r2SCAN+rVV10 run on Bi3Ca2SrCs3 (Pmmn) finished: volume = 46.0 Å³/atom
r2SCAN+U run on Mo3VO6 (R3) finished: volume = 11.6 Å³/atom
DFT-PBE run on ordered Rb0.5Li0.5F (Cmce) finished: volume = 16.7 Å³/atom [experimental value: Rb0.5Li0.5F (C2/c): volume = 15.92 Å³/atom (diffraction)]
DFT-PBE run on zircon-type YAsO4 (I41/amd) finished: volume = 13.5 Å³/atom [experimental value: volume = 12.40 Å³/atom (diffraction)]
DFT-r2SCAN run on NH4HPI3 (P-1) finished: volume = 22.8 Å³/atom
DFT-PBE run on Ir3ScB (Pm-3m) finished: volume = 14.2 Å³/atom [experimental value: volume = 12.79 Å³/atom (diffraction)]
r2SCAN+rVV10 run on AlRhO4H2 (Pm) finished: volume = 7.6 Å³/atom
r2SCAN+rVV10 run on Au3Cl3F4 (P-1) finished: volume = 20.8 Å³/atom
r2SCAN+U run on PdCoRb2F6 (P4/mmm) finished: volume = 15.0 Å³/atom
DFT-r2SCAN run on IrMnSrO6 (P-31c) finished: volume = 13.3 Å³/atom
r2SCAN+rVV10 run on tetragonal BiOCl (P4/nmm) finished: volume = 18.6 Å³/atom [experimental value: volume = 18.49 Å³/atom (293 K, diffraction)]
DFT-r2SCAN run on FeReB (Pnma) finished: volume = 10.3 Å³/atom